Calculated properties

Q: What does DFT (PBEsol) give for a (11-20)-oriented surface of trigonal InGaPAs [P3m1] (6.1 Å slab)?
A: The VBM depth below vacuum is 5.31 eV.

Task: estimate the DFT (PBEsol) result for monoclinic Sc2GaIn3N6 [C2/m].
Answer: bulk modulus K 195 GPa

Task: estimate the r2SCAN+rVV10 result for Pt_{Au} in beta-Ti3Au [Pm-3n] (1/8 substitution) (remark: doubtful: it includes the strain energy of another functional's geometry).
Answer: substitution energy E_sub -1.21 eV

Q: What does DFT (PBEsol) give for a (110)-oriented surface of CsCl-type LiAg (17.6 Å slab)?
A: The nearest-neighbor distance averaged over all atoms is 2.671 Å, the height difference between the highest and lowest nuclei in the film is 15.89 Å and the minimum distance between any two atoms is 2.601 Å.

Task: estimate the DFT (PBE) result for a (010)-oriented surface of orthorhombic Pb3HgSeTe3 [Amm2] (6.1 Å slab).
Answer: VBM depth below vacuum 4.38 eV

Task: estimate the DFT (PBE) result for a (100)-oriented surface of monoclinic WMoSi4 [C2/m] (3.9 Å slab).
Answer: density of states within about 0.2 eV of the Fermi energy 1.131 states/eV per atom

Experimentally, bulk Si3N4 (cubic spinel, Fd-3m) has a band gap of 4.8 eV (powder, soft X-ray absorption and emission spectroscopy).
Task: estimate the HSE06@PBE result for a (0001)-oriented surface of beta-Si3N4 (7.3 Å slab).
Answer: theoretical min. direct gap 3.299 eV

Experimentally, undoped MgO (NaCl type, Fm-3m) has a band gap of 8.0 eV.
Q: What does PBEsol+D3(BJ) give for neutral V_{O} in cubic MgO [Fm-3m] (supercell of 54 atoms)?
A: The theoretical largest gap near EF is 2.682 eV and the theoretical occupied-unoccupied gap is 2.682 eV.

Q: What does DFT-LDA give for a 2D slab of In3AlGa2Se6 (remark: doubtful: it includes the strain energy of another functional's geometry)?
A: The enthalpy of formation is -0.45 eV per atom.

Task: estimate the revPBE result for Pb_{Ag} in tetragonal Ta2AgAl5 [P4/mmm] (1/4 substitution).
Answer: density of states within about 0.4 eV of the Fermi energy 0.385 states/eV per atom

Task: estimate the r2SCAN meta-GGA result for Nb_{Ti} (next to 4 C and 2 N) in tetragonal Ti2CN [P4/mmm] (1/16 substitution) (remark: doubtful: it includes the strain energy of another functional's geometry).
Answer: substitution energy E_sub 1.30 eV

Q: What does rev-vdW-DF2 give for a 2D slab of hexagonal BAs [P6_3/mmc] (2L)?
A: The electron affinity χ is 4.83 eV.

Task: estimate the DFT (PBE) result for VO2(B).
Answer: magnetic moment 0.33 Bohr magnetons per atom

Task: estimate the r2SCAN meta-GGA result for a (010)-oriented surface of monoclinic Ta2As3P [Cm] (5.0 Å slab) (remark: doubtful: it includes the strain energy of another functional's geometry).
Answer: surface energy σ 1.83 J m⁻²

Q: What does r2SCAN meta-GGA give for a (100)-oriented surface of MnP-type NiGe (8.0 Å slab) (remark: doubtful: it includes the strain energy of another functional's geometry)?
A: The surface energy σ is 1.95 J m⁻².

Q: What does MACE-MPA-0+D3(BJ) (machine-learned potential) give for trigonal WMoSeS3 [P3m1]?
A: The G_VRH is 39.48 GPa, the Hill Young's modulus EH is 98.73 GPa, the mixing energy relative to WMoSe4 and WMoS4 in the P-6m2 structure is 1.312 meV per atom and the νH is 0.251.

Q: What does DFT-LDA give for a (001)-oriented surface of FeB-type MnB (4.1 Å slab) (remark: doubtful: it includes the strain energy of another functional's geometry)?
A: The surface energy σ is 3.71 J m⁻².

Task: estimate the r2SCAN meta-GGA result for a neutral Ti interstitial in TiSnSe4 [P3m1] (24-atom cell) (remark: doubtful: the moment doesn't fit the electron count, so bands are partly filled on this k-mesh).
Answer: theoretical occupied-unoccupied gap 0.000 eV

Q: What does DFT-LDA give for a neutral In vacancy (site 1 of 4) in In4Al3GaSe12 [R3] (40-atom cell, from the pure elements) (remark: doubtful: it includes the strain energy of another functional's geometry)?
A: The E_f is 4.21 eV.

Experimentally, bulk GaS (phase not stated) has a smallest direct gap of 3.05 eV (single crystal, 77 K).
Task: estimate the HSE06@PBE result for a 2D slab of rhombohedral GaS [R3m] (2L).
Answer: theoretical min. direct gap 3.109 eV

Task: estimate the DFT (PBEsol) result for a (001)-oriented surface of diamond-cubic Ge (film thickness: 4.3 Å, termination: H).
Answer: VBM depth below vacuum 5.38 eV

Task: estimate the r2SCAN meta-GGA result for Sn2GeSSe5 [Cm] (remark: doubtful: it includes the strain energy of another functional's geometry).
Answer: enthalpy of formation -0.33 eV per atom

Q: What does PBE+D3 give for a (110)-oriented surface of zincblende AlAs (18.2 Å slab) (remark: doubtful: it includes the strain energy of another functional's geometry)?
A: The surface energy σ is 0.90 J m⁻².

Q: What does DFT-LDA give for neutral V_{W} (site 3 of 3) in hexagonal W2S3Se [P-6m2] (supercell size: 36 atoms, reference: pure elements) (remark: doubtful: it includes the strain energy of another functional's geometry)?
A: The E_f is 6.38 eV.